First-principles data

DFT (PBE) gives trigonal Hf2CuAl (P3m1, no. 156) a density of 9.926 g/cm³, a mean distance to the nearest neighbour of 2.753 Å, a lattice constant a of 3.102 Å, a lattice constant c of 8.986 Å and a mean distance from the Hf site to its 12 nearest neighbours of 3.052 Å.
DFT (PBEsol) gives tetragonal BaNbSb2 (I4/mmm, no. 139) a density of 6.803 g/cm³, a mean distance to the nearest neighbour of 3.023 Å, a lattice constant a of 4.217 Å, a lattice constant c of 26.01 Å and a mean distance from the Nb site to its 8 nearest neighbours of 2.915 Å.
DFT (PBEsol) predicts that tetragonal Pb2NbSnO6 (P4mm, no. 99) has a density of 8.277 g/cm³, a mean distance to the nearest neighbour of 2.097 Å, a lattice constant a of 4.029 Å, a lattice constant c of 8.924 Å and a mean distance from the Nb site to its 6 nearest neighbours of 2.031 Å.
DFT (PBEsol) predicts that rhombohedral W4CoNi (R-3m, no. 166) has a density of 15.26 g/cm³, a mean distance to the nearest neighbour of 2.393 Å, a lattice constant a of 4.212 Å, a lattice constant c of 18.12 Å and a mean distance from the Ni site to its 8 nearest neighbours of 2.487 Å.
DFT (PBEsol) gives Mn2ZrTiO6 (R3) (remark: not the ground state) a density of 5.064 g/cm³, a mean distance to the nearest neighbour of 2.006 Å, a lattice constant a of 5.278 Å and a lattice constant c of 14.06 Å.
DFT (PBE) predicts that NiO (Fm-3m) (-1% biaxial strain in the (110) plane) has a density of 6.691 g/cm³, a mean distance to the nearest neighbour of 2.086 Å, a shortest distance from O to its first shell of neighbours of 2.086 Å, a longest distance from O to its first shell of neighbours of 2.108 Å and a strain normal to the (110) plane of 1.135 %. Measurements on unstrained NiO (bunsenite, Fm-3m) find a density of 6.7 g/cm³.
DFT (PBEsol) predicts that tetragonal Mo2MnB2 (P4/mbm, no. 127) (remark: not the ground state) has a density of 8.609 g/cm³, a mean distance to the nearest neighbour of 2.126 Å, a lattice constant a of 5.745 Å, a lattice constant c of 3.137 Å and a mean distance from the Mo site to its 6 nearest neighbours of 2.319 Å.
DFT (PBEsol) gives cubic Cd2YNbO6 (Fm-3m, no. 225) a density of 5.994 g/cm³, a mean distance to the nearest neighbour of 2.169 Å, a lattice constant a of 8.228 Å and a mean distance from the Cd site to its 12 nearest neighbours of 2.911 Å.
DFT (r2SCAN) predicts that La2AlTaO7 (Cmmm) has a density of 6.329 g/cm³, a mean distance to the nearest neighbour of 2.115 Å, a lattice constant a of 7.588 Å, a lattice constant b of 10.93 Å, a lattice constant c of 3.782 Å and a mean distance from the Al site to its 8 nearest neighbours of 2.467 Å.
DFT (r2SCAN) gives monoclinic Mg7SeSTe5 (Cm, no. 8) a density of 3.553 g/cm³, a mean distance to the nearest neighbour of 2.653 Å, a lattice constant a of 19.20 Å, a lattice constant b of 4.435 Å, a lattice constant c of 10.84 Å and a β of the conventional cell of 111.4 °.
DFT (PBE) predicts that trigonal CSi3 (P3m1, no. 156) has a density of 2.681 g/cm³, a mean distance to the nearest neighbour of 2.037 Å, a lattice constant a of 3.411 Å, a lattice constant c of 5.919 Å and a mean distance from the C site to its 4 nearest neighbours of 2.014 Å.
DFT (PBE) predicts that rhombohedral Li8PbO6 (R-3, no. 148) has a density of 4.167 g/cm³, a mean distance to the nearest neighbour of 1.947 Å, a lattice constant a of 5.591 Å, a lattice constant c of 15.84 Å and a mean distance from the Pb site to its 6 nearest neighbours of 2.226 Å. Experiment gives Li8PbO6 (R-3) a = 5.543, c = 15.63 Å (diffraction).